We ran PET-MAD-S 1.6 (machine-learned potential) on indium telluride (In₂Te₅) [I4/m] and found that its elastic constant C44 is 9.73 GPa, its highest zone-centre vibration of the computed cell is 187.4 cm⁻¹, its Poisson's ratio (Hill average) is 0.198, its longitudinal speed of sound in a polycrystal is 2.399 km/s, its transverse speed of sound in a polycrystal is 1.472 km/s and its elastic Debye temperature is 146.3 K.
We ran PBEsol on neutral Sn on the Ge site (SnGe) (site 2 of 4) in ordered Sn₀.₂Ge₀.₈ [C2/m] (30-atom cell, Ge-rich) and found that its formation energy is -0.04 eV.
When a Sn dopant on an In site (SnIn) in ordered Sc₀.₇₅In₀.₂₅N [Cmmm] (1 in 4) is calculated with MACE-MPA-0 (machine-learned potential), the substitution energy is 0.82 eV.
When cesium gallium telluride (CsGaTe₂) [C2/c] is calculated with PBE, the density is 4.362 g/cm³, the mean distance to the nearest neighbour is 3.005 Å, the lattice constant a is 8.549 Å, the lattice constant b is 13.23 Å, the lattice constant c is 6.785 Å and the β of the conventional cell is 114.7 °.
We ran MACE-MPA-0 (machine-learned potential) on ordered Ta₀.₅Nb₀.₅Cr₂ [P6₃mc] and found that its volume is 14.0 Å³ per atom.
When the (001) surface plane of nickel tungsten oxide (NiWO₄) [P2/c] (7.4 Å film) is calculated with HSE06, the calculated band gap is 3.21 eV. In the lab, bulk NiWO4 (monoclinic wolframite, P2/c) shows a band gap of 3.0 eV (powder, 300 K, optical absorption).
When strontium copper phosphide (SrCuP) [P6₃/mmc] is calculated with PET-OMAD-S (machine-learned potential), the volume is 20.1 Å³ per atom.
When a two-dimensional (2D) nanosheet of ordered InSe₀.₅S₀.₅ [P3m1] (1 layer) is calculated with PBE+D3(BJ) (remark: doubtful), the electron affinity is 4.56 eV.
We ran PBE on the (112̄0) surface plane of niobium vanadium carbide (Nb₃VC₂) [P3m1] (6.2 Å film) and found that its surface energy is 3.01 J/m².
We ran PBEsol on polar orthorhombic ZrO₂ (100) (10.5 Å film) and found that its mean distance to the nearest neighbour is 2.027 Å, its distance between the film's outermost nuclei is 9.787 Å and its shortest distance between two atoms is 2.016 Å.
When neutral Ge on the Te site (GeTe) in α-GeTe (under +1% of biaxial strain in the (0001) plane, 32-atom cell, Te-rich) is calculated with PBEsol, the formation energy is 1.64 eV.
When a (110)-cut slab of aluminum phosphide (AlP) (about 10 Å thick, with Sb for the outermost P) is calculated with PBEsol, the density of states within about 0.2 eV of the Fermi level is 0.101 states/eV per atom.
When the neutral F vacancy (VF) in rutile MgF₂ [P4₂/mnm] (under +1.5% of biaxial strain in the (001) plane, 24-atom cell, Mg-rich) is calculated with PBE, the formation energy is 1.47 eV.
We ran HSE06 on the (110) surface plane of Nb-Bi compound NbBi [I4₁md] (6.8 Å film) (remark: doubtful: the step to a band edge, which was taken from another method's bands, may not hold here) and found that its calculated band gap is 0.00 eV.
When the (10-10) surface of Pt2Al3 [P-3m1] (10.9 Å film) is calculated with PBEsol, the mean distance to the nearest neighbour is 2.481 Å, the distance between the film's outermost nuclei is 9.479 Å and the shortest distance between two atoms is 2.439 Å.
When the (112̄0) surface plane of tin selenide (SnSe₂) [P6₂22] (10.0 Å film) is calculated with PBE+D3, the calculated band gap is 0.00 eV. Measurements on bulk SnSe2 (P-3m1) find a band gap of 1.0 eV.
We ran vdW-DF-C09 on ordered Zr₀.₅Ti₀.₅Si₂ (001) [P2/c] (6.4 Å film) and found that its density of states within about 0.2 eV of the Fermi level is 0.490 states/eV per atom.
When the (11-20) surface of GaAl3O6 [R-3] (4.8 Å film) is calculated with PBE+D3(BJ), the electron affinity is 4.01 eV.
When the neutral Li interstitial (Liᵢ) in ordered Ga₀.₅Al₀.₅As [P1] (36-atom cell) is calculated with PBE+D3(BJ), the calculated widest gap near the Fermi level is 1.198 eV and the calculated gap between filled and empty levels is 0.000 eV.
When the (11-20) surface of TiSiC2 [P63mc] (4.8 Å film) is calculated with optB88-vdW (remark: doubtful: it includes the strain energy of another functional's geometry), the surface energy is 2.21 J/m².
When B₄N₃P (010) [Cm] (5.5 Å film) is calculated with PBEsol (remark: doubtful: the cells may differ in a second way, such as a distortion that only some of them made, so their differences needn't come from the stated change), the electron affinity is 3.12 eV.
When hafnium tungsten molybdenum nitride (Hf₃W₃Mo₂N₈) [Pm] is calculated with r2SCAN, the density of states within about 0.4 eV of the Fermi level is 0.278 states/eV per atom and the energy of mixing from W3MoN4 and Hf3MoN4 in the Pmn21 structure is -137.0 meV/atom.
We ran PW91 on the (0001) surface plane of quartz (SiO₂) [P3₂21] (5.5 Å film) (remark: doubtful: it includes the strain energy of another functional's geometry) and found that its surface energy is 2.29 J/m². Experimentally, SiO2 (quartz, P3121) has a mean surface energy of 0.78 J/m² (powder).
We ran LDA on a sheet of Ta3MoS8 and found that its work function is 6.19 eV.